Calculated properties

According to PBE, BaEuSiO4 [#8] has a ΔE_f of -2.92 eV per atom. According to r2SCAN+rVV10, NiMn3S4 [Fmm2] has a computed band-gap energy of 0.43 eV. At the PBE level, W4MoRe3 [P-4m2] shows a total magnetic moment per atom of 0.00 μB/atom. At the r²SCAN level, Li2V8O5N5 [#187] shows a mean atomic volume of 8.3 Å3/atom. According to r²SCAN, LiV2F7 [#2] has a maximum local magnetic moment of 1.56 μ_B, a μ_0M_s of 0.43 T and an energy change from FM to the most stable non-FM ordering of 1 meV per magnetic atom. At the r2SCAN+rVV10 level, Cs2PbCdBr6 [Fm-3m] shows a volumetric mass density of 4.82 g/cm^3 and a cohesion energy of 2.96 eV per atom. At the r²SCAN level, Li2MoTcO6 [R3] shows a maximum local magnetic moment of 1.43 μ_B, a μ_0M_s of 0.00 T and an energy change from FM to the most stable non-FM ordering of -96.8 meV per magnetic atom. According to r2SCAN+U, BiFeO3 [P31c] has a ΔE_f of -1.48 eV per atom. According to DD-r2SCANH, Si2(CN2)N2 [Aea2] has a computed band-gap energy of 7.23 eV. At the HSE06+D3 level, Cu2GaI5 [#5] shows a total magnetic moment per atom of 0.00 μB/atom. According to HSE06, CsCdP [#194] has a computed band-gap energy of 1.07 eV. At the HSE06 level, LaMnPO [#129] shows a maximum local magnetic moment of 4.09 μ_B, a μ_0M_s of 0.00 T and an energy change from FM to the most stable non-FM ordering of -439 meV per magnetic atom. In the lab, LaMnPO (P4/nmm) shows an ordered moment of 3.2 μB (ZrCuSiAs type, for Mn). At the r2SCAN+U level, Co3SnO6 [#146] shows a volumetric mass density of 6.34 g/cm^3 and a ΔE vs. competing phases of 147 meV/atom. According to PBEsol, ordered Li4Sn0.5Si0.5 [#83] has a volumetric mass density of 2.05 g/cm^3 and a total density of states (TDOS) at E_F of 0.13 per eV per atom. According to r²SCAN, Th3HfO8 [#65] has a ΔE_f of -3.99 eV per atom. At the linear response in r2SCAN level, BaCu2As2 [#139] shows an electron-phonon coupling constant λ (r2SCAN) of 1.10. According to r²SCAN, CaNi5 [#191] has a ΔE_f of -0.08 eV per atom. According to r2SCAN+D4, hexabromodisilane [#12] has a mean atomic volume of 34.1 Å3/atom. Measurements on SiBr3 (C2/m) find a volume of 33.76 Å³/atom (173 K, diffraction). According to r2SCAN+rVV10, CsSmMnSe3 [#63] (remark: 4f moments left out) has a maximum local magnetic moment of 4.15 μ_B, a μ_0M_s of 0.00 T and an energy change from FM to the most stable non-FM ordering of -61 meV per magnetic atom. At the r²SCAN level, antifluorite dipotassium oxide shows a computed E_g (direct) of 2.76 eV. According to HSE06, LiOsWO6 [#146] has a ΔE_f of -1.65 eV per atom. According to r²SCAN, CsLi3Cl4 [Cmcm] has a mean atomic volume of 23.1 Å3/atom. According to r²SCAN, TiMnPt2 [#225] (remark: the magnetic order is undecided) has a total magnetic moment per atom of 0.00 μB/atom. At the optB86b-vdW level, Pa2Cu [R-3m] shows a ΔE_f of 0.16 eV per atom. According to PBE, Mg5Be2B12 [#10] has a volumetric mass density of 2.52 g/cm^3, a ΔE vs. competing phases of -2 meV/atom, a cohesion energy of 4.86 eV per atom and a total density of states (TDOS) at E_F of 0.17 per eV per atom. At the r2SCAN+rVV10 level, K4Cu3Cl8 [#65] shows a ΔE_f of -1.53 eV per atom. According to PBE, LiCoGe [#129] has a total magnetic moment per atom of 0.00 μB/atom. At the r²SCAN level, Eu3InO [Pm-3m] shows a shear modulus of 30 GPa and a Young modulus of 75 GPa. According to r²SCAN, LaPd5As3 [#63] has a total magnetic moment per atom of 0.00 μB/atom. According to r2SCAN+D4, 1T-NbTe2 [P-3m1] has a volumetric mass density of 7.01 g/cm^3 and a total density of states (TDOS) at E_F of 0.663 per eV per atom. Measurements on NbTe2 (C2/m) find a density of 7.6 g/cm³. According to r2SCAN+rVV10, Sc2GeF8 [Imm2] has a total magnetic moment per atom of 0.00 μB/atom. According to HSE06, silver antimony sulfide [#13] has a computed E_g (direct) of 1.90 eV. As measured, AgSbS2 (miargyrite, monoclinic, Cc) has a band gap of 1.72 eV (powder, diffuse reflectance spectroscopy).